lead(II) oxide (PbO), 2D sheet, uniaxial strain εyy = +2.4%, y in-plane and ⊥ shortest lattice vector; HSE03; calculated band gap 3.50 eV
SrAl2PbO6 in I-42m; HSE06; calculated band gap 1.07 eV
Si2CGe in P-6m2, no. 187, at 1 gigapascals; HSE06; calculated band gap 0.00 eV
2H-copper aluminum oxide; PBEsol; calculated band gap 1.97 eV
TiSiC2 in R3m, no. 160; LDA; calculated band gap 1.20 eV
TaNbO5 in Pmn21, no. 31, ε_biax = +3% in the (001) plane, all other strains zero; PBEsol; calculated band gap 2.03 eV
KBiZr2O6 in Pmm2, no. 25, [010] axis strained uniaxially by +3.6%; PBE0@PBE; calculated band gap 5.34 eV
ordered Mg0.75Zn0.25O in C2/m, no. 12, +1.5% equibiaxial strain in (001); optB88-vdW; calculated band gap 3.01 eV
half-Heusler NiMnSb; PW91; calculated band gap 0.00 eV; vs experiment: band gap = 0 eV (C1_b half-Heusler, metallic, no gap)
LaOH in Fddd; optB88-vdW; calculated band gap 2.23 eV
α-quartz silica in P3121, no. 152, -1% equibiaxial strain in (0001); PBE+D3(BJ); calculated band gap 5.91 eV; vs experiment: unstrained SiO2 (quartz, P3121): band gap = 9.3 eV (single crystal, 298 K, indirect)
K3Cu3As2 in R-3m, no. 166, +1.5% equibiaxial strain in (0001); LDA; calculated band gap 1.17 eV
FePI in Pmn21, on the lattice of FeAsI; HSE06; calculated band gap 1.17 eV
SrBaHf2O6 in P4/mmm, no. 123, [110] axis strained uniaxially by -1%; PBE; calculated band gap 3.66 eV
ScInO3 in C2/m, no. 12; HSEsol; calculated band gap 4.22 eV
HfPd2Te4Se2 in P3m1, no. 156, -0.8% equibiaxial strain in (0001); rSCAN; calculated band gap 0.00 eV
Au3Cd2 in C2/m; PBE; calculated band gap 0.00 eV
V2NbW2C5 in R-3m, no. 166, at 10 gigapascals; PBE; calculated band gap 0.00 eV
TiSi2O6 in C2, no. 5, -0.8% equibiaxial strain in (001); PBE0; calculated band gap 6.85 eV
cinnabar mercury telluride in P3121, no. 152; PBEsol; calculated band gap 0.32 eV; vs experiment: HgTe (phase not stated): band gap = 0.0 eV (zero-gap material)
Ag2InAlO4 in P-1, P-1 order; LDA; calculated band gap 0.95 eV
ordered W0.5Mo0.5S2, 2D sheet, +0.5% in-plane biaxial strain; HSE06; calculated band gap 2.18 eV
zinc hexafluorostannate (ZnSnF6) in Pm, no. 6, -3% equibiaxial strain in (100); PBE0@PBE; calculated band gap 4.87 eV
WSSe in P3m1, no. 156; HSE06@PBE; calculated band gap 1.09 eV; vs experiment: WSSe (P3m1): optical gap = 1.84 eV (film, 1 layer, photoluminescence band centre)